DFT results

Compound, Space group, Case, Theory, Remark, Result, measured
θ-Al2O3, C2/m, -1.5% biaxial strain in the (001) plane, rigid-ion Morse (force field), -, "energy relative to the unstrained structure 3.691 meV/atom; average in-plane normal stress (+ tensile, − compressive) -4.245 GPa", -
Cs4TlF5, C2/m, -, rev-vdW-DF2, doubtful: it includes the strain energy of another functional's geometry, formation enthalpy -2.6 eV atom⁻¹, -
SnSSe, "C2/m, #12", -0.5% uniaxial strain along [010], r2SCAN+rVV10, "doubtful: the k-points may have missed a band edge, or a crossing of bands", directionally averaged hole effective mass (harmonic mean) 0.689 m_e, -
PbGe3Se4, "Cm, #8", +2% biaxial strain in the (010) plane, GGA-PBE, -, volume 26 Å^3/atom, -
thortveitite-type indium digermanate, -, -, GGA-PBEsol, -, volume 13 Å^3/atom, volume = 12.54 Å³/atom (diffraction)
ordered Hf0.25Zr0.25Ti0.5O2, "I-4m2, #119", -, MACE-MPA-0 (machine-learned potential), -, volume 13 Å^3/atom, -
BaCu, Pm-3m, -, PBE+SOC, -, N(E) within ~0.2 eV of EF 0.967 states/eV per atom; mean Fermi velocity ⟨vF⟩ 5.058 10⁵ m/s; total-energy difference E − E_P63/mmc 143.7 meV/atom, -
CuPt-ordered InP0.5As0.5, "R3m, #160", -, GGA-PBE, doubtful: it includes the strain energy of another functional's geometry, formation enthalpy -0.2 eV atom⁻¹, -